{"compound": "Sc3Ir2Ag3", "space_group": "P-62m", "method": "SevenNet-l3i5 (machine-learned potential)", "lowest optical phonon at the zone centre (negative if imaginary) [cm⁻¹]": 57.71}
{"compound": "ZnPd2In", "space_group": "Fm-3m", "method": "DFT-HSE06", "computed band gap [eV]": 0.0}
{"compound": "rhombohedral As2S2Se", "space_group": "R3m", "system": "-0.5% biaxial strain in the (0001) plane", "method": "PBEsol+D3", "hole mass (harmonic mean over directions) [m_e]": 0.435}
{"compound": "tetragonal Ba2SrSn2O7", "space_group": "I4/mmm", "system": "at 10 GPa", "method": "WC", "computed smallest direct gap [eV]": 3.021}
{"compound": "ScTa2In4", "space_group": "I4/mmm", "method": "r²SCAN+D3(BJ)-ATM", "volume [Å³/atom]": 21}
{"compound": "tetragonal Co2PtNiSi2", "space_group": "P-4m2", "method": "DFT-PBEsol", "formation energy [eV/atom]": -0.5}
{"compound": "rhombohedral Ag3GeF7", "space_group": "R3m", "system": "+3% uniaxial strain along [11-20], other dimensions held", "method": "DFT-PBEsol", "mean distance to the nearest neighbour [Å]": 2.058, "shortest distance from Ag to its first shell of neighbours [Å]": 2.420, "longest distance from Ag to its first shell of neighbours [Å]": 2.609}
{"compound": "C5H3Cl2HgI2P", "space_group": "C2/c", "method": "MACE-MPA-0+D3(BJ) (machine-learned potential)", "formation energy [eV/atom]": -0.2}
{"compound": "orthorhombic Cd3Be2Se4Te", "space_group": "Imm2", "method": "GW (G₀W₀@HSE06)", "computed smallest direct gap [eV]": 1.981}
{"compound": "tetragonal Sr2ZnAg4Ga3", "space_group": "P-4m2", "method": "vdW-DF2", "density of states within about 0.2 eV of the Fermi level [states/eV per atom]": 0.537}
{"compound": "rhombohedral Tl3SeO3F3", "space_group": "R3", "system": "on the lattice of Tl3TeO3F3", "method": "DFT-r2SCAN", "onset of strong absorption (10 per μm) [eV]": 2.812, "reflectance at 589 nm [%]": 14.25, "refractive index at 589 nm": 2.213, "extinction coefficient at 589 nm": 0.001, "refractive index at 193 nm": 2.172, "extinction coefficient at 193 nm": 0.989}
{"compound": "rhombohedral ordered AlAs0.375Sb0.625", "space_group": "R3m", "method": "DFT-r2SCAN", "density [g/cm³]": 4.037, "mean distance to the nearest neighbour [Å]": 2.559, "lattice constant a [Å]": 4.239, "lattice constant c [Å]": 83.19, "mean distance from the Al site to its 4 nearest neighbours [Å]": 2.599}
{"compound": "tetragonal GeCO4", "space_group": "I-4", "method": "optB86b-vdW", "lowest optical phonon at the zone centre (negative if imaginary) [cm⁻¹]": 203.6}
{"compound": "tetragonal ordered PbSnS0.5Te1.5", "space_group": "P4mm", "method": "DFT-HSE06", "computed band gap [eV]": 0.2}
{"compound": "MnFeGe", "space_group": "P63/mmc", "method": "DFT (LDA)", "density of states within about 0.2 eV of the Fermi level [states/eV per atom]": 0.783, "spin polarisation near the Fermi level [%]": 2.17, "largest spin moment on one atom [μB]": 2.142}
{"compound": "Au2In2Te3S", "space_group": "C2", "method": "DFT-PBEsol", "computed band gap [eV]": 0.0}
{"compound": "monoclinic Al5N3As2", "space_group": "C2", "method": "SevenNet-0 (machine-learned potential)", "remark": "without LO-TO splitting", "highest zone-center phonon [cm-1]": 542}
{"compound": "orthorhombic Ga4AlInN6", "space_group": "Cmmm", "system": "-0.8% uniaxial strain along [001]", "method": "HISS", "computed band gap [eV]": 2.1}
{"compound": "trigonal Nb2WSi3C6", "space_group": "P3m1", "method": "DFT-PBEsol", "density of states within about 0.4 eV of the Fermi level [states/eV per atom]": 0.389}
{"compound": "orthorhombic Sn3S", "space_group": "Pmm2", "system": "+2% biaxial strain in the (001) plane", "method": "DFT-r2SCAN", "energy relative to the unstrained cell [meV/atom]": 7.223, "mean in-plane stress, positive in tension [GPa]": 2.088}
{"compound": "C18H16O2", "space_group": "P21/c", "method": "HSE06+D3(BJ)", "computed band gap [eV]": 3.6}
{"compound": "cubic GeH4", "space_group": "I-43m", "method": "rev-vdW-DF2", "computed band gap [eV]": 6.0}
{"compound": "tetragonal Cs2MnF4", "space_group": "I4/mmm", "method": "DFT-r2SCAN", "volume [Å³/atom]": 20}
{"compound": "tetragonal ordered PbSn0.5Si0.5P2", "space_group": "I-4", "method": "DFT-HSE06", "computed band gap [eV]": 0.4}
{"compound": "tetragonal CsBe4Bi3", "space_group": "P4/mmm", "method": "DFT-r2SCAN", "remark": "doubtful: the gap is so narrow that the bands may be crossed or inverted", "computed smallest direct gap [eV]": 0.017}
{"compound": "BaSrRu2O6", "space_group": "P63/mmc", "method": "DFT-r2SCAN", "density of states within about 0.4 eV of the Fermi level [states/eV per atom]": 0.580}
{"compound": "monoclinic ClF", "space_group": "P2_1/c", "method": "vdW-DF2", "computed smallest direct gap [eV]": 2.053}
{"compound": "monoclinic C8H5NiS5", "space_group": "P2_1", "method": "HISS", "magnetic moment [μB/atom]": 0.1}
{"compound": "delafossite AgAlO2", "space_group": "R-3m", "system": "-2.4% uniaxial strain along [1-100]", "method": "DFT-PBEsol", "volume [Å³/atom]": 11, "lab value": "unstrained AgAlO2 (P63/mmc): volume = 11.09 Å³/atom (diffraction)"}
{"compound": "cubic LiNbRhTl", "space_group": "F-43m", "method": "MACE-MPA-0 (machine-learned potential)", "volume [Å³/atom]": 16}
{"compound": "rhombohedral Nb2RhCo3", "space_group": "R-3m", "method": "MACE-MPA-0 (machine-learned potential)", "shear modulus (Hill average) [GPa]": 75.70, "Young's modulus (Hill average) [GPa]": 204.8, "elastic constant C11 [GPa]": 341.5, "elastic constant C12 [GPa]": 188.9, "elastic constant C13 [GPa]": 175.3, "elastic constant C33 [GPa]": 324.4}
{"compound": "In3TeSeS2", "space_group": "P-1", "system": "P-1 order with 80% unlike pairs", "method": "MS0", "remark": "doubtful: it includes the strain energy of another functional's geometry", "formation energy [eV/atom]": -0.4}